Calculated properties

We ran r2SCAN+rVV10 with HSE06 band edges on Mg_As in trigonal RbMgAsI6 (P312) (remark: further charges may be stable) and found that its N_unpaired (q = 0) is 1 and its N_unpaired (q = -1) is 0.00.

When a chemically disordered alloy of TaSbO5 (C2/c) is calculated with HSE06, the calculated band gap is 3.7 eV.

We ran r2SCAN with HSE06 band edges on S_Ge in orthorhombic Ag8GeS6 (in the growth environment that most promotes this defect) (remark: further charges may be stable) and found that its formation energy at the VBM for charge state +2 is 0.60 eV, its formation energy at the VBM for charge state +1 is 0.97 eV and its formation energy at the VBM for charge state 0 is 1.57 eV.

We ran r2SCAN+rVV10 with HSE06 band edges on v_Ga in rhombohedral CdGaSbS (R3m) (in the growth environment that most promotes this defect) (remark: further charges may be stable) and found that its formation energy (EF = Eg/2) is 1.83 eV.

We ran HSE06 on Mg_Y in high-temperature yttrium(III) borohydride and found that its (+1/−1) thermodynamic transition level above the valence band edge is 3.36 eV and its (+1/−1) thermodynamic transition level below the conduction band edge is 2.54 eV.

We ran r2SCAN with HSE06 band edges on Cr_Mg in rhombohedral Ba2MgB6O12 (R-3) (remark: further charges may be stable) and found that its N_unpaired (q = +2) is 2, its N_unpaired (q = +1) is 3, its N_unpaired (q = 0) is 4, its N_unpaired (q = -2) is 4 and its N_unpaired (q = -3) is 3.

We ran HSE06 on N on O's site next to N on O's site in InGaZnO4 (P2/m) (an ordered alloy) (remark: N_O–N_O(+4) can rearrange into a lower defect; N_O–N_O(+4) may not be converged) and found that its total magnetic moment in charge state +4 is 0 μ_B.

When the (0001) surface of rhombohedral Ta2GaC (R3m) (outermost layer Ga, subsurface Ta and C) is calculated with r2SCAN, the work function Φ is 4.4 eV.

We ran r2SCAN with HSE06 band edges on As_S in tetragonal ZrP2S6 (P4_2/m) (on the 4j site with fractional coordinates 0.18, 0.84, 0) and found that its E_ZPL (hole capture, initial charge -1) is 1.39 eV, its structural relaxation energy after a defect of charge -1 captures a hole is 0.44 eV, its average vibrational quantum for hole capture by a center of charge -1 is 30 meV, its lower-bound estimate of the Huang–Rhys parameter S for hole trapping in charge state -1 is 14.5, its classical barrier for nonradiative hole capture in charge state -1 is 0.52 eV and its peak emission energy Eem for hole capture at charge -1 (if radiative) is 0.96 eV.

We ran r2SCAN+rVV10 on the (102) surface of Cd2SeS (I-42d) (ending in Cd2SeS over Cd2SeS) and found that its direction-averaged surface stress (tensile positive) is 0.2 N/m.

We ran r2SCAN with HSE06 band edges on Mo on In's site in In6MoO12 (R-3) and found that its PL band width W(300 K) for hole capture by the +2 state is 0.62 eV.

We ran HSE06 on the (101) surface of AgZn2GaS4 (I-42m) (ending in half a plane of Ag over S, from the bulk band edges) and found that its valence band maximum below the vacuum level is 6.5 eV.

We ran HSE06 on the (1 1 0) surface of cubic Ba2CePtO6 (Fm-3m) (outermost layer 2 O, subsurface Ba2CePtO2, from the bulk band edges) and found that its valence band maximum below the vacuum level is 6.6 eV.

When cubic Ba2MnTeO6 (Fm-3m) is calculated with r2SCAN+U, the closest Te–O contact distance is 1.94 Å, the closest Mn–O contact distance is 2.17 Å and the closest Ba–O contact distance is 2.91 Å.

We ran r2SCAN on the (0 1 0) surface of orthorhombic Ti4C3O (Cmmm) (outermost layer Ti2C2, subsurface Ti2CO and, on the other side, outermost layer Ti2CO, subsurface Ti2C2) and found that its avg. surface energy γs is 1.64 J m-2 and its average tensile surface stress (τ11 + τ22)/2 is 3.5 N/m.

When a chemically disordered alloy of Cu2Zn0.125Mg0.875SiS4 (Pmn2_1) is calculated with r2SCAN, the mixing energy per atom (ΔE_mix) is 0.5 meV per atom, the regular solution parameter Ω is 0.040 eV per shared site, the D_calc is 3.50 g/cm³ and the volume expansion relative to Vegard's rule is 0.0 %.

When Mg_Ga in LiGaSi2O6 clinopyroxene (C2/c) is calculated with r2SCAN with HSE06 band edges (remark: further charges may be stable; The perfect crystal gains by a distortion that a defect or a carrier set off in another calculation, so it is probably unstable at 0 K, and these numbers are for the undistorted form), the 0–0 transition energy for electron capture starting from charge state 0 is 4.60 eV, the Franck–Condon shift for electron capture at charge 0 is 1.45 eV, the mean phonon energy Eph for capture of an electron by the 0 charge state is 82 meV, the lower limit of the Huang-Rhys parameter for electron capture at q = 0 is 17.6, the classical energy barrier to non-radiative electron capture by the defect in charge state 0 is 1.71 eV and the luminescence band maximum for radiative capture of an electron by the defect with charge 0 is 3.15 eV.

We ran r2SCAN on the (1 0 0) surface of orthorhombic AgCd2GaS4 (Pmn2_1) (outermost layer AgGaS2, subsurface S, from the bulk band edges) and found that its E_vac − E_CBM is 4.6 eV.

We ran HSE06 on a nearest-neighbor Zr_Al–C_O pair in alpha-aluminium oxide (R-3c) (remark: C_O–Zr_Al(-2) is lower with its parts further apart; C_O–Zr_Al(-2) has rearranged away from the named sites; the host may rearrange around C_O–Zr_Al(-2); C_O–Zr_Al(-3) has rearranged away from the named sites; the host may rearrange around C_O–Zr_Al(-3)) and found that its (−2/−3) thermodynamic transition level above the valence band edge is 8.04 eV and its (−2/−3) thermodynamic transition level below the conduction band edge is 0.06 eV.

When Cl_O in orthorhombic Al2GeO4F2 (Pnma) (on the 4c site with fractional coordinates (0.03, 0.25, 0.28)) is calculated with HSE06, the (+1/0) thermodynamic transition level above the valence band edge is 4.70 eV, the (+1/0) thermodynamic transition level below the conduction band edge is 1.76 eV, the (0/−1) thermodynamic transition level above the valence band edge is 5.08 eV and the (0/−1) thermodynamic transition level below the conduction band edge is 1.39 eV.

We ran r2SCAN with HSE06 band edges on Nb_Si in rhombohedral silicon oxide phosphate (Si5O(PO4)6) (R-3) (on the 6c site with fractional coordinates (0, 0, 0.18)) and found that its N_unpaired (q = +1) is 0.00, its N_unpaired (q = 0) is 1, its N_unpaired (q = -1) is 2, its N_unpaired (q = -2) is 1 and its N_unpaired (q = -3) is 2.

When the (0 0 1) surface of monoclinic Sc5Zr4N10 (C2/m) (outermost layer ScN, subsurface ScN and N) is calculated with r2SCAN, the work function Φ is 2.0 eV.

When the (1 1 -1) surface of monoclinic CuGaTeS (Cc) (outermost layer Cu, subsurface S, from the bulk band edges) is calculated with r2SCAN, the valence band maximum below the vacuum level is 5.1 eV.

When interstitial Au (Au_i) diffusion in rutile germanium oxide (q = +1) is calculated with HSE06, the migration barrier height along [0 0 1] is 0.47 eV.

We ran HSE06 on Zr migration by the vacancy mechanism in Y2O3 (Ia-3) (bixbyite, on Y's site, paired with a vacancy of Y, charge -2) and found that its migration barrier for 3D diffusion is 3.32 eV and its max. ETS over solute jumps is 3.32 eV.

We ran HSE06 on a chemically disordered alloy of Zn0.75Be0.25SiN2 (Pna2_1) and found that its calculated band gap is 5.4 eV.

We ran r2SCAN with HSE06 band edges on Al vacancy in ScAl3N4 (Cm) (site 2a at 0.24 0 0.9) and found that its N_unpaired (q = -3) is 0.00.

We ran HSE06 on the (10-13) surface of trigonal titanium(II) bromide (TiBr2) (P-3m1) (outermost layer Br, subsurface Br, Ti and Br, from the bulk band edges) and found that its E_vac − E_CBM is 3.2 eV.

When the (1 1 0) surface of orthorhombic Al2Te2Se (Imm2) (outermost layer Te, subsurface Al) is calculated with r2SCAN+rVV10, the out-of-plane displacement of outer tellurium atoms (positive away from the slab centre) is 0.16 Å.

We ran HSE06 on Br on Se's site in Ba2B4Se13 (P21/c) (site 4e at 0.46 0.23 0.94) and found that its (+1/0) thermodynamic transition level above the valence band edge is 0.88 eV, its (+1/0) thermodynamic transition level below the conduction band edge is 1.37 eV, its (0/−1) thermodynamic transition level above the valence band edge is 0.94 eV and its (0/−1) thermodynamic transition level below the conduction band edge is 1.31 eV.

We ran r2SCAN on Ca2ZnGe2O7 (P-421m) and found that its atomic volume is 14 Å3/atom. Measurements on it find a volume of 13.66 Å³/atom (diffraction).

When N_P in orthorhombic BaP4Te2 (Pnma) (defect on 8d at 0.07, 0.01, 0.46, under the growth conditions where it forms most easily) is calculated with r2SCAN+rVV10 with HSE06 band edges (remark: further charges may be stable), the formation energy at the VBM for charge state +1 is 1.66 eV, the formation energy at the VBM for charge state 0 is 1.68 eV, the formation energy at the VBM for charge state -1 is 3.15 eV and the formation energy at the VBM for charge state -2 is 4.49 eV.